DFT results

GGA-PBEsol run on zincblende cadmium telluride (space group F-43m), +0.5% biaxial strain in the (110) plane finished: volume = 34 Å3/atom; vs experimental value: unstrained CdTe (F-43m): volume = 34.01 Å³/atom (diffraction)
GGA-PBEsol run on rubidium aluminate (RbAlO2) (space group Fd-3m), +0.8% biaxial strain in the (001) plane finished: volume = 16 Å3/atom; vs experimental value: unstrained RbAlO2 (Fd-3m): volume = 15.47 Å³/atom (diffraction)
PET-OMAD-S (machine-learned potential) run on Li2TaNbO6 (space group R3), +0.8% uniaxial strain along [1-100] finished: volume = 11 Å3/atom
r²SCAN run on Ga3P2Sb (space group P3m1), -2% biaxial strain in the (0001) plane finished: volume = 22 Å3/atom
PET-OMat-S (machine-learned potential) run on Zn2SeS (space group P3m1), +2% uniaxial strain along [11-20] finished: volume = 22 Å3/atom
PET-MAD-S 1.6 (machine-learned potential) run on TiNb5C3N3 (space group Cm) finished: volume = 11 Å3/atom
WC run on ordered Ba0.5Sr0.5O (space group R-3m) finished: volume = 19 Å3/atom
r²SCAN run on yttrium scandate (YScO3) (space group R-3) finished: volume = 13 Å3/atom
r²SCAN run on Ti5CN4 (space group I4/m), +0.8% biaxial strain in the (001) plane finished: volume = 10 Å3/atom
PET-OMat-S (machine-learned potential) run on Ti2Ru4AgAl3 (space group P4mm) finished: volume = 15 Å3/atom
GFN1-xTB (tight binding) run on ordered Si0.5Ge0.5 (space group Pmma), +1.2% uniaxial strain along [001] finished: volume = 23 Å3/atom
GGA-PBEsol run on TaMoCSi (space group R3m), +1.6% biaxial strain in the (0001) plane finished: volume = 13 Å3/atom
GGA-PBE run on ordered Zn3Ga0.5Al1.5O6 (space group Cm) finished: volume = 11 Å3/atom
GGA-PBE run on CuSn4AuBi4 (space group C2), +2.4% biaxial strain in the (001) plane finished: volume = 29 Å3/atom
GGA-PBE run on ordered Cu2Ge0.5Si0.5O4 (space group I-4) finished: volume = 12 Å3/atom
GGA-PBEsol run on ordered Ge0.25Si0.75 (space group P3m1) finished: volume = 21 Å3/atom
GGA-PBEsol run on Li2NF (space group P-6m2), at 5 GPa finished: volume = 8 Å3/atom
WC run on NbMnSi (space group P-62m) finished: volume = 14 Å3/atom; vs experimental value: volume = 14.07 Å³/atom (diffraction)
PBE+D3(BJ) run on Hf2TiSe6 (space group P-3m1) finished: volume = 23 Å3/atom
DFT-LDA run on ordered Mg0.5Zn0.5Te (space group P3m1), +1.2% biaxial strain in the (0001) plane finished: volume = 31 Å3/atom
GGA-PBEsol run on STO (SrTiO3) (space group Amm2) finished: volume = 12 Å3/atom; vs experimental value: SrTiO3 (Pm-3m): volume = 11.91 Å³/atom (diffraction)
SevenNet-l3i5 (machine-learned potential) run on LaLuGa2S6 (space group P4/mmm) finished: volume = 21 Å3/atom
GFN1-xTB (tight binding) run on hcp ruthenium finished: volume = 14 Å3/atom; vs experimental value: volume = 13.57 Å³/atom (diffraction)
PBE+D4 run on ordered In0.125Ga0.5Al0.375Sb (space group R3m) finished: volume = 30 Å3/atom
GGA-PBEsol run on ZrTaTi2Si4 (space group Cmmm) finished: volume = 15 Å3/atom
rev-vdW-DF2 run on ordered HgSe0.5Te0.5 (space group P3m1), +3% uniaxial strain along [11-20] finished: volume = 34 Å3/atom
PET-OMat-S (machine-learned potential) run on Na3Bi (space group Fm-3m) finished: volume = 29 Å3/atom
PET-OMAD-S (machine-learned potential) run on ordered CuZnAs0.25P0.75 (space group P-43m), -3% biaxial strain in the (001) plane finished: volume = 15 Å3/atom
GFN1-xTB (tight binding) run on In2AlP2As (space group P3m1) finished: volume = 25 Å3/atom
GGA-PBE run on Mg4Zn3O7 (space group R3m), at 2 GPa finished: volume = 10 Å3/atom
SevenNet-l3i5 (machine-learned potential) run on ordered Hf0.5Zr0.5SiO4 (space group C222) finished: volume = 12 Å3/atom
EAM (force field) run on TaW2 (space group Fmmm), -1% uniaxial strain along [100] finished: volume = 16 Å3/atom